First-principles data

r2SCAN0 gives MgAg2SnTe4 (space group P-42m) an average volume per atom of 33.2 Å^3/atom.
When Sn (I41/amd) is measured, the volume is 27.05 Å³/atom (diffraction). PET-OMAD-S (machine-learned potential) gives fcc tin an average volume per atom of 26.3 Å^3/atom.
PET-OMat-S (machine-learned potential) predicts that ordered Zn0.25Cd0.75S0.25Se0.5Te0.25 (space group Cm) (+2% uniaxial strain along [010]) has an average volume per atom of 28.9 Å^3/atom.
HISS+SOC predicts that NbTa2W3 (space group Cmm2) has an average volume per atom of 16.8 Å^3/atom.